{"formula": "Rb₃NiF₅", "sg": "P4/mbm", "xc": "PBE+U", "volume per atom [Å³/atom]": 20.3}
{"formula": "Cd₄SiS₆", "sg": "Cc", "xc": "PET-OMat-S+D3(BJ) (machine-learned potential)", "volume per atom [Å³/atom]": 22.9, "measured": "volume 22.78 Å³/atom (diffraction)"}
{"formula": "Co₃Ni₂Si₁₀", "sg": "C2/m", "case": "+2% [001] uniaxial strain", "xc": "DFT-PBE", "volume per atom [Å³/atom]": 13.2}
{"formula": "ordered Ge₀.₁₂₅Si₀.₈₇₅", "sg": "R3", "case": "(0001)-plane biaxial strain: +1.6%", "xc": "DFT-PBEsol", "energy relative to the unstrained structure [meV atom⁻¹]": 5.404, "mean in-plane stress σ_∥ (positive = tensile) [GPa]": 2.856}
{"formula": "ordered SnSe₀.₇₅S₁.₂₅", "sg": "Cm", "xc": "DFT (LDA)", "calculated min. direct gap [eV]": 0.928, "measured": "SnSe0.75S1.25 (alloy, P-3m1): optical gap 1.71 eV (300 K, piezoreflectance)"}
{"formula": "Cr₂MnB₂", "sg": "P4/mbm", "xc": "MACE-MPA-0 (machine-learned potential)", "remark": "not the ground state", "formation enthalpy [eV per atom]": -0.47}
{"formula": "MoSbBr", "sg": "P-6m2", "xc": "PBE+D3(BJ)", "formation enthalpy [eV per atom]": 0.04}
{"formula": "SrPbZr₂O₆", "sg": "I4̄2m", "case": "under uniaxial strain of +3% in the [100] direction, other dimensions fixed", "xc": "DFT-PBEsol", "hole eff. mass (directional harmonic avg.) [m_0]": 1.732, "energy relative to the unstrained structure [meV atom⁻¹]": 8.465, "σ (uniaxial, tension positive) [GPa]": 6.796}
{"formula": "fluorite magnesium difluoride", "case": "-2% [110] uniaxial strain", "xc": "PET-OMAD-S (machine-learned potential)", "remark": "without LO-TO splitting", "ω_max(Γ) [cm-1]": 397, "measured": "unstrained MgF2 (rutile, P42/mnm): highest zone-centre phonon 511.2 cm⁻¹ (single crystal, 300 K, Raman spectroscopy)"}
{"formula": "Cu₁₂Sn₂SiGe", "sg": "Fmm2", "case": "(010)-plane biaxial strain: -1%", "xc": "PW91", "N(E) within ~0.4 eV of E_F [states/eV per atom]": 0.256}
{"formula": "LiBaPrTeO₆", "sg": "F4̄3m", "xc": "SevenNet-l3i5 (machine-learned potential)", "volume per atom [Å³/atom]": 13.1}
{"formula": "Ba₃PbHf₂O₉", "sg": "P4/mmm", "xc": "DFT-PBEsol", "calculated E_gap [eV]": 1.04}
{"formula": "cubic boron monophosphide", "xc": "DFT (LDA)", "compression modulus [GPa]": 169, "measured": "bulk modulus 169 GPa"}
{"formula": "Mo2Se3S", "case": "sheet", "xc": "DFT-PBE", "remark": "doubtful", "ionization energy [eV]": 5.56}
{"formula": "zinc-blende InP", "sg": "F-43m", "case": "+3% biaxial strain in the (001) plane", "xc": "CHGNet 0.3.0 (machine-learned potential)", "energy relative to the unstrained structure [meV atom⁻¹]": 4.306, "mean in-plane stress σ_∥ (positive = tensile) [GPa]": 0.805}
{"formula": "Ni₂Cu₃", "sg": "C2/m", "xc": "DFT-PBE", "remark": "doubtful", "N(E) within ~0.2 eV of E_F [states/eV per atom]": 0.758}
{"formula": "Pd₂AuAgZn₂", "sg": "P6̄m2", "xc": "SevenNet-l3i5 (machine-learned potential)", "remark": "without LO-TO splitting", "ω_max(Γ) [cm-1]": 192}
{"formula": "silver monoiodide (AgI)", "sg": "Pm3̄m", "xc": "DFT-PBEsol", "volume per atom [Å³/atom]": 26.1, "measured": "AgI (P6mm): volume 34.45 Å³/atom (diffraction)"}
{"formula": "BaSrFe₄Se₆", "sg": "Amm2", "case": "NM calculation", "xc": "DFT-PBEsol", "volume per atom [Å³/atom]": 20.8}
{"formula": "ordered Si₀.₃₇₅Ge₀.₆₂₅", "sg": "Cm", "case": "(001)-plane biaxial strain: +1%", "xc": "DFT-PBEsol", "remark": "doubtful: the gap is so narrow that the bands may be crossed or inverted", "calculated min. direct gap [eV]": 0.041}
{"formula": "wurtzite cadmium(II) sulfide", "sg": "P6₃mc", "case": "-2.4% [112̄0] uniaxial strain", "xc": "DFT (LDA)", "lowest zone-centre optic mode frequency (negative when imaginary) [cm-1]": 40.00}
{"formula": "Rb2KAsF6", "sg": "Fm-3m", "case": "+1.5% shear strain between [001] and [110]", "xc": "HSE06@PBE", "calculated min. direct gap [eV]": 5.971}
{"formula": "Ba₂SnTiO₆", "sg": "P4mm", "xc": "PBE+U", "energy per atom referenced to the Amm2 structure [meV atom⁻¹]": -3.53}
{"formula": "Ti₂Re₂SSe₇", "sg": "P3m1", "xc": "r2SCAN+D3(BJ)", "formation enthalpy [eV per atom]": -0.70}